rSCAN gives fluorite-type lead(IV) oxide (under 3 GPa) an average volume per atom of 12.3 Å3/atom. As measured, PbO2 (P42/mnm) at ambient pressure has a volume of 13.87 Å³/atom (diffraction).
HSE06 predicts that strontium stannate (space group Imma, No. 74) (under 2.5 GPa) has an average volume per atom of 13.1 Å3/atom. Experiment gives SrSnO3 (Pnma) at ambient pressure a volume of 13.07 Å³/atom (diffraction).
PBEsol predicts that Cd2PtSn (space group Cmc21, No. 36) (uniaxial strain ε = -0.5% along [001]) has an average volume per atom of 20.2 Å3/atom.
LDA gives BiCu2In2Sb (space group P-4m2, No. 115) (under 1 GPa) an average volume per atom of 21.6 Å3/atom.
PBEsol predicts that C3Hf4N (space group Cmmm, No. 65) has an average volume per atom of 12.0 Å3/atom.
PBEsol predicts that CdPb4S3Se2 (space group I4/mmm, No. 139) has an average volume per atom of 25.9 Å3/atom.
MACE-MPA-0 (machine-learned potential) predicts that Hf2GaN (space group R-3m) has an average volume per atom of 15.5 Å3/atom.
SCAN gives AlCo3 (space group Pm-3m) (+3% biaxial strain in the (001) plane) an average volume per atom of 10.8 Å3/atom.
MACE-MPA-0+D3(BJ) (machine-learned potential) predicts that ordered CsRbTe0.5Se0.5 (space group Aem2, No. 39) has an average volume per atom of 49.1 Å3/atom.
HSE06 gives InPd3Sc4 (space group R-3m, No. 166) an average volume per atom of 19.1 Å3/atom.
optPBE-vdW predicts that ordered Hg0.375Zn0.625S0.75Se0.25 (space group P3m1, No. 156) (-0.8% biaxial strain parallel to (0001)) has an average volume per atom of 23.4 Å3/atom.
PBEsol predicts that Cu4In2ScTi (space group P4/mmm, No. 123) (P4/mmm ordered phase, 67% dissimilar pairs) has an average volume per atom of 15.6 Å3/atom.
PBEsol predicts that AlNiO6Sc2 (space group R3, No. 146) has an average volume per atom of 9.9 Å3/atom.
r2SCAN predicts that ilmenite-type ZnGeO3 (space group R-3) (-1.5% biaxial strain in the (11-20) plane) has an average volume per atom of 9.7 Å3/atom.
PBEsol gives beryllium sulphide (space group P42/mnm, No. 136) an average volume per atom of 14.9 Å3/atom.
r2SCAN predicts that MnNi7 (space group R-3m, No. 166) (remark: doubtful) has an average volume per atom of 10.9 Å3/atom.